In experiments on Sb2SeTe2 (alloy, R-3m), the band gap is 0.42 eV (98 K, FTIR). According to SCAN, triclinic Sb2SeTe2 (No. 1) has a computed widest gap in the density of states around EF of 0.209 eV and a computed gap between the highest occupied and lowest unoccupied levels of 0.209 eV. According to PBEsol, Mg substituting for Li in rhombohedral ordered Na0.5Li0.5NbO3 (No. 146) (site fraction 1/4) has a computed widest gap in the density of states around EF of 2.778 eV and a computed gap between the highest occupied and lowest unoccupied levels of 0.000 eV.